GGA-PBEsol predicts that AlSb (aluminum antimonide) has a bulk modulus of 54 GPa. As measured, AlSb (F-43m) has a bulk modulus of 58.2 GPa.
PET-OMat-S (machine-learned potential) gives Al8AuCo2CuMn4 (Fmmm) a bulk modulus of 140 GPa.
PET-OMat-S (machine-learned potential) gives AlAs6In5 (Pmm2) a bulk modulus of 51 GPa.
PET-OMat-S+D3(BJ) (machine-learned potential) predicts that Zn2SnSiN4 (Pc) has a bulk modulus of 163 GPa.
rigid-ion Morse (force field) gives CoNiO6TiZr (R3) a bulk modulus of 155 GPa.
EAM (force field) gives FeCoNi (P3m1) a bulk modulus of 156 GPa. As measured, FeCoNi (alloy, Fm-3m) has a bulk modulus of 177 GPa (from single-crystal sound velocities).
GGA-PBE gives GeLaO8SiTa (I-4m2) a bulk modulus of 159 GPa.
GGA-PBE predicts that CdMg2O4Zn (R3m) has a bulk modulus of 146 GPa.
MACE-MPA-0 (machine-learned potential) predicts that Al3In3O12Sc2 (R3) has a bulk modulus of 173 GPa.
SevenNet-0 (machine-learned potential) predicts that cubic scandium mononitride has a bulk modulus of 179 GPa. In the lab, it shows a bulk modulus of 221 GPa (powder, synchrotron XRD in a diamond anvil cell to 53.9 GPa).
PET-OMat-S (machine-learned potential) gives RbKBaSr5 (Amm2) a bulk modulus of 8 GPa.
r2SCAN meta-GGA predicts that Li2NbO6Ta (R3) has a bulk modulus of 125 GPa.
PW91 predicts that MgO (magnesia) has a bulk modulus of 152 GPa. When it is measured, the bulk modulus is 162.2 GPa (298 K, isothermal).
SevenNet-l3i5 (machine-learned potential) predicts that CdIn4O8Zn (F-43m) has a bulk modulus of 137 GPa.
PET-OMat-S+D3(BJ) (machine-learned potential) predicts that S2Se4Sn2Ti (P3m1) has a bulk modulus of 37 GPa.
PET-OMat-S (machine-learned potential) gives B4CoIr10Mg4Ni (P4/m) a bulk modulus of 221 GPa.
MACE-MPA-0 (machine-learned potential) predicts that GeSiW (Cm) has a bulk modulus of 230 GPa.
GGA-PBE gives AlCdInO4 (R3m) a bulk modulus of 151 GPa.
PET-OMAD-S (machine-learned potential) predicts that ordered Ta0.75Nb0.25 (Fm-3m) has a bulk modulus of 169 GPa.
PET-MAD-S 1.6+D3(BJ) (machine-learned potential) gives Bi2Te3 (bismuth(III) telluride) (R-3m) a bulk modulus of 28 GPa. Experiment gives it a bulk modulus of 28.1 GPa (powder, equation-of-state fit below 3.2 GPa).
PET-MAD-S 1.6 (machine-learned potential) predicts that Ge2HfN8Si3 (Cm) has a bulk modulus of 253 GPa.
PET-OMat-S+D3(BJ) (machine-learned potential) predicts that ordered InP0.2As0.8 (Cm) has a bulk modulus of 56 GPa.
GGA-PBE gives AlAs6Ga5 (Cm) a bulk modulus of 64 GPa.
PET-MAD-S 1.6 (machine-learned potential) gives C2SiW (P63mc) a bulk modulus of 240 GPa.